* trigonal Mg2Ga2S5 (space group P-3m1): HSE06 hybrid DFT computed least direct gap 2.29 eV
* SrAg2SiTe4 (space group I-42m): HSEsol formation energy -0.57 eV per atom
* monoclinic EuMoO4Br (space group C2/m): the free ion's multiplets free f ion's effective moment at 300 K 3.1 μB
* cubic LaPt3B (space group Pm-3m): GGA-PBE volume 17.4 Å³ per atom
* rhombohedral Y2Fe2Co15 (space group R-3m): r2SCAN meta-GGA volume 12.7 Å³ per atom
* orthorhombic Pt5Al3 (space group Pbam): GGA-PBE shear modulus 62.1 GPa, Young's modulus 169 GPa
* hexagonal chromium diboride (CrB2) (space group P6_3/mmc): GGA-PBE volume 7.8 Å³ per atom; vs observed: CrB2 (P6/mmm): volume = 7.82 Å³/atom (diffraction)
* hexagonal CaZnSn (space group P6_3mc): r2SCAN meta-GGA shear modulus 41 GPa, Young's modulus 98 GPa
* lanthanum orthoferrite (LaFeO3): r2SCAN+U fit to orders magnon bandwidth by the fit to orders 91 meV, Curie-Weiss temperature by the fit to orders -1019 K, magnon speed by the fit to orders 31.1 km/s, mean-field Néel temperature by the fit to orders 887 K; vs observed: Curie-Weiss temperature = -2000 K (very approximate, Curie-Weiss law poorly obeyed)
* tetragonal NaMn2SbTe (space group P4mm): r2SCAN meta-GGA volume 29.3 Å³ per atom
* monoclinic copper dichromate (CuCr2O7) (space group C2/c): r2SCAN+U formation energy -1.43 eV per atom
* monoclinic Li2NiMnO4 (space group P2): r2SCAN+U largest atomic moment 2.77 μB, magnetisation 0.52 T, lead of parallel spins over the best other order -5 meV per magnetic atom